Computed values

AlF3 [Pm-3m] by DFT-PBEsol (remark: doubtful) → hole mass (harmonic mean over directions) 2.224 m_e
WSiC2 [P63mc], (11-20) surface, 6.2 Å film by DFT-PBEsol → mean distance to the nearest neighbour 1.885 Å, distance between the film's outermost nuclei 4.763 Å, shortest distance between two atoms 1.802 Å
Ga5N2As3 [Cm], neutral As vacancy (site 1 of 2), 30-atom cell by DFT-PBEsol (remark: doubtful) → net spin moment of the cell 0.104 μB, largest spin moment on one atom 0.014 μB
(110)-oriented cubic double perovskite barium yttrium tantalate surface, 6.0 Å film by PBE0@PBE → ionization energy 6.52 eV
TaLi2O2 [P-3m1] by DFT-PBEsol → theoretical band gap 0.00 eV
NiCo2Rh3 [R32] by rSCAN → density of states within about 0.4 eV of the Fermi level 0.924 states/eV per atom, spin polarisation near the Fermi level -47.47 %, largest spin moment on one atom 2.106 μB
NbAsP, (100) film, about 8 Å thick (on the ordered crystal's own axes), with Ge for the outermost As by DFT-PBEsol → density of states within about 0.2 eV of the Fermi level 0.504 states/eV per atom
(010)-oriented AlGaAsSb surface [Cm], 6.3 Å film by HSE06@PBE → theoretical smallest direct gap 1.222 eV
Ba3GaN3 [P63/m], (0001) surface, 5.7 Å film by DFT-PBEsol → ionization energy 2.74 eV
Y2In2Ga3AlN8 [Pm] by DFT-PBE → energy of mixing from In4Ga3AlN8 and Y4Ga3AlN8 in the Pm structure 17.88 meV/atom
(11-20)-oriented Al2NP surface [R3m], 5.2 Å film by DFT-PBE → theoretical smallest direct gap 0.840 eV
rock-salt hafnium nitride [Fm-3m] by DFT-PBEsol → volume 11.3 Å³/atom; vs experimental value: volume = 11.53 Å³/atom (diffraction)
zinc-blende indium phosphide [F-43m], neutral indium vacancy defect (Vac_{In}), 32-atom cell by DFT-PBEsol → mean outward shift of the defect site's first shell of neighbours -0.215 Å, largest shift of a host atom 0.215 Å
(001)-oriented ordered TiGe0.5Si1.5 surface [P2/c], 4.3 Å film by DFT-PBEsol → mean distance to the nearest neighbour 2.493 Å, distance between the film's outermost nuclei 2.424 Å, shortest distance between two atoms 2.429 Å
(110)-oriented zinc-blende gallium arsenide surface, 16.3 Å film by WC → theoretical band gap 0.71 eV; vs experimental value: bulk GaAs (F-43m): band gap = 1.43 eV (bulk)
CdCl2 [R-3m], sheet, 2 layers by PBEsol+D3 → theoretical smallest direct gap 3.964 eV; vs experimental value: bulk CdCl2 (R-3m): band gap = 6.4 eV (single crystal, near-normal-incidence reflectance)
Ta3SbO10 [Pm], titanium-for-tantalum substitution (Ti_{Ta}) (site 3 of 3), 1 in 6 by r2SCAN0 → theoretical widest gap near the Fermi level 2.350 eV, net spin moment of the cell 1 μB, largest spin moment on one atom 0.469 μB
In4N3Cl3 [Cm] by DFT-PBEsol → shear modulus (Hill average) 12.33 GPa, Young's modulus (Hill average) 33.51 GPa, Poisson's ratio (Hill average) 0.359, longitudinal speed of sound in a polycrystal 3.382 km/s, transverse speed of sound in a polycrystal 1.586 km/s, elastic Debye temperature 193.9 K
AlGa5N6 [Cm], silicon-for-gallium substitution (Si_{Ga}) (site 2 of 5), 1 in 20 by DFT-PBE → substitution energy 0.04 eV
(001)-oriented C49-titanium disilicide surface, 3.6 Å film by DFT (LDA) → density of states within about 0.2 eV of the Fermi level 0.756 states/eV per atom
FeB-type hafnium monosilicide [Pnma], neutral silicon vacancy defect (Vac_{Si}), 32-atom cell, Si-rich by LAK (remark: doubtful: it includes the strain energy of another functional's geometry) → defect formation energy 2.32 eV
chalcopyrite CdSiAs2 [I-42d] by SevenNet-0 (machine-learned potential) → shear modulus (Hill average) 17.42 GPa, Young's modulus (Hill average) 47.50 GPa, elastic constant C11 79.14 GPa, elastic constant C12 53.04 GPa, elastic constant C13 48.53 GPa, elastic constant C33 66.94 GPa
AlMg, (11-20) slab, about 9 Å thick ({110} on the underlying cubic axes) by DFT (LDA) → work function 3.74 eV
(0001)-oriented corundum-type indium oxide surface, 7.3 Å film by DFT (LDA) → electron affinity 5.59 eV; vs experimental value: In2O3 (Ia-3): electron affinity = 4.5 eV
WN [P3m1], neutral N vacancy, 36-atom cell, N-rich by PET-OMat-S (machine-learned potential) → defect formation energy 1.74 eV
WTaS2Se2 [P3m1], neutral tantalum on the tungsten site (Ta_{W}), 24-atom cell by PBE+D3(BJ) → density of states within about 0.4 eV of the Fermi level 0.474 states/eV per atom
NaK3Te2O6 [P-3] by MACE-MPA-0 (machine-learned potential) → elastic constant C44 10.65 GPa, highest zone-centre vibration of the computed cell 717.1 cm⁻¹, energy of mixing from K2TeO3 and Na2TeO3 in the P-3 structure 9.491 meV/atom, Poisson's ratio (Hill average) 0.274, longitudinal speed of sound in a polycrystal 3.581 km/s, transverse speed of sound in a polycrystal 1.998 km/s
SnGeSi4 [P-1] by DFT-PBEsol → mean distance from Sn to its 4 nearest neighbours 2.590 Å
In2GaTe3 [P-3m1] by MS2 (remark: doubtful: it includes the strain energy of another functional's geometry) → energy of formation -0.26 eV/atom
CsK3Br4 [Im-3m] by DFT-PBE → volume 35.8 Å³/atom
Na2Te [Fm-3m] by DFT (LDA) → lattice constant a 7.111 Å, density 3.207 g/cm³, mean distance to the nearest neighbour 3.079 Å, shortest distance between two atoms 3.079 Å; vs experimental value: a = 7.329 Å (antifluorite), density = 2.9 g/cm³
marcasite-type iron diselenide, iridium-for-iron substitution (Ir_{Fe}), 1 in 8 by DFT-PBE → theoretical gap between filled and empty levels 0.000 eV